DFT results

HSE06 run on hexagonal Cu3Ti (space group P6_3/mmc, no. 194), constrained to the TiRh3 lattice finished: computed E_g = 0.00 eV
HSE06 run on HgZnS2 (space group Pmc21) finished: computed E_g = 1.64 eV
HSE06 run on chalcopyrite BeSiN2 (space group I-42d, no. 122), at 7.5 GPa finished: computed E_g = 4.89 eV
HSE06+D3(BJ) run on trigonal Sn3NbS2Se6 (space group P3m1, no. 156), constrained to the NbMo3S2Se6 lattice finished: computed E_g = 0.00 eV
HSEsol run on trigonal Al2Mg2S2Se3 (space group P-3m1, no. 164) finished: computed E_g = 2.34 eV
evGW0@PBEsol run on monoclinic ordered Sn0.5Ge0.5S0.25Se0.75 (space group Pm, no. 6) finished: computed E_g = 1.02 eV
HISS run on cubic Ir2Na (space group Fd-3m, no. 227), constrained to the NaPt2 lattice finished: computed E_g = 0.00 eV
optB86b-vdW run on trigonal WSSe (space group P3m1, no. 156) finished: computed E_g = 0.75 eV [measured: WSSe (P3m1): optical gap = 1.84 eV (film, 1 layer, photoluminescence band centre)]
rVV10 run on triclinic WSnS4 (space group P1, no. 1) finished: computed E_g = 0.00 eV
r2SCAN run on trigonal Ca3S2Se (space group P-3m1, no. 164), (10-10) plane strained biaxially by -3.6%, remaining dimensions unchanged finished: computed E_g = 2.33 eV
HISS run on monoclinic V6Pb2BaO18 (space group C2, no. 5), under +3% shear between [001] and [010] finished: computed E_g = 4.67 eV
HSE06 run on HfLiZn (space group P-6m2), on the lattice of HfCuZn finished: computed E_g = 0.00 eV
HSE06 run on tetragonal Au3Nb (space group P4/nmm, no. 129) finished: computed E_g = 0.00 eV
HSE06 run on orthorhombic TaInO4 (space group Cmmm, no. 65), uniaxial strain ∥ [100]: +2%, transverse dimensions constant finished: computed E_g = 3.94 eV
HSE06 run on Rb2PdTeSe (space group Imm2) finished: computed E_g = 1.43 eV
r2SCAN run on hexagonal RhTi2C (space group P6_3/mmc, no. 194), constrained to the V2RhC lattice finished: computed E_g = 0.00 eV